Simulation summary

[r2SCAN meta-GGA] tetragonal Ni2Si2Zr in I4/mmm: a = 3.749 Å, lattice constant c = 9.647 Å, volumetric mass density = 6.484 g/cm^3, mean nearest-neighbour distance = 2.381 Å, distance from nickel to the closest atom in its first coordination shell = 2.252 Å, maximum distance from Ni to its first-shell neighbors = 2.252 Å; vs measured: a = 3.75, c = 9.68 Å (diffraction)